## AlGaNP [P3m1, no. 156], under biaxial strain of -3% in the (0001) plane
PBE results
average volume per atom: 15 Å^3/atom

## Pd2PtCo3O6 [C2/m], -0.75% biaxial strain in the (010) plane
PET-OMAD-S (machine-learned potential) results
average volume per atom: 10 Å^3/atom

## MnOsAl4 [P4/mmm]
PBE results
average volume per atom: 17 Å^3/atom

## Cd3PBi [P3m1, no. 156], pressurized to 2 GPa
PBEsol results
average volume per atom: 24 Å^3/atom

## HfNbCrN3 [P3m1]
SevenNet-l3i5 (machine-learned potential) results
average volume per atom: 10 Å^3/atom

## ordered Ba0.5Sr0.5Bi3 [P4/mmm, no. 123]
PBEsol results
average volume per atom: 32 Å^3/atom

## WMo2S6 [Cm], -1.5% biaxial strain in the (001) plane
PET-MAD-S 1.6+D3(BJ) (machine-learned potential) results
average volume per atom: 17 Å^3/atom

## SnSi2Ge3 [P3m1, no. 156], uniaxial strain ε = -0.5% along [0001]
LDA results
average volume per atom: 23 Å^3/atom

## arsenopyrite-type RuSbS, uniaxial strain ε = -0.75% along [010]
PBEsol results
average volume per atom: 18 Å^3/atom

## KLaHf2O6 [Fm-3m]
r2SCAN results
average volume per atom: 14 Å^3/atom

## In3ScO6 [R32, no. 155], R32-ordered, unlike-pair fraction 38%
PBE results
average volume per atom: 13 Å^3/atom

## ordered Sc0.6Al0.4N [R-3m, no. 166]
PBEsol results
average volume per atom: 10 Å^3/atom

## Pd6GeSi2 [P-6, no. 174], pressurized to 3 GPa
PBEsol results
average volume per atom: 14 Å^3/atom

## AuPbOF [P4/nmm, no. 129]
PBE results
average volume per atom: 16 Å^3/atom

## Si5C3Ge2 [R3m, no. 160], under biaxial strain of +1% in the (0001) plane
PET-MAD-S 1.6 (machine-learned potential) results
average volume per atom: 14 Å^3/atom

## ordered Ga0.5Al0.5Sb [P3m1, no. 156]
MACE-MPA-0 (machine-learned potential) results
average volume per atom: 30 Å^3/atom

## α-SrSi2
PBE results
average volume per atom: 24 Å^3/atom
measured: volume 23.26 Å³/atom (diffraction)

## HfSi5Ge5C [Cm, no. 8]
revPBE results
average volume per atom: 21 Å^3/atom

## MoP [P-6m2, no. 187]
SevenNet-l3i5 (machine-learned potential) results
average volume per atom: 15 Å^3/atom
measured: volume 14.35 Å³/atom (diffraction)

## ordered Mg0.5Cd0.5S0.5Se0.5 [R3m, no. 160], uniaxial strain ε = +2.25% along [11-20]
PET-OMat-S+D3(BJ) (machine-learned potential) results
average volume per atom: 26 Å^3/atom

## AlB5N6 [R32, no. 155], uniaxial strain ε = +1.6% along [11-20]
GFN1-xTB (tight binding) results
remark: doubtful: it relaxed to a cell whose proportions differ from the given one's by over 8%
average volume per atom: 10 Å^3/atom

## Sc2Ge2S5 [P-3m1, no. 164]
rev-vdW-DF2 results
average volume per atom: 21 Å^3/atom

## PdPtSi [F-43m, no. 216], uniaxial strain ε = +3% along [001]
rev-vdW-DF2 results
average volume per atom: 16 Å^3/atom

## Ni12Lu2P7 [P-6, no. 174]
PBEsol results
average volume per atom: 12 Å^3/atom

## rock-salt GeC [Fm-3m, no. 225], under biaxial strain of -1.5% in the (001) plane
r2SCAN results
average volume per atom: 10 Å^3/atom

## TiY2N2O2 [P-6m2, no. 187], pressurized to 2.5 GPa
MACE-MPA-0 (machine-learned potential) results
average volume per atom: 13 Å^3/atom

## Ni5Pt4Fe3 [Amm2, no. 38]
EAM (force field) results
average volume per atom: 12 Å^3/atom

## Ga2MoB2 [Imm2, no. 44]
PET-OMat-S (machine-learned potential) results
average volume per atom: 13 Å^3/atom

## NbZrCrN3 [I4mm], +1% biaxial strain in the (001) plane
PET-OMat-S (machine-learned potential) results
average volume per atom: 11 Å^3/atom

## monoclinic NaOH
PET-OMAD-S (machine-learned potential) results
average volume per atom: 10 Å^3/atom
measured: volume 10.98 Å³/atom (diffraction)

## TiLaO3 [P-3m1, no. 164], pressurized to 2.5 GPa
PBE results
average volume per atom: 13 Å^3/atom
measured: TiLaO3 (Pm-3m) at ambient pressure: volume 12.05 Å³/atom (diffraction)

## In2BN3 [P63mc, no. 186]
r2SCAN results
average volume per atom: 12 Å^3/atom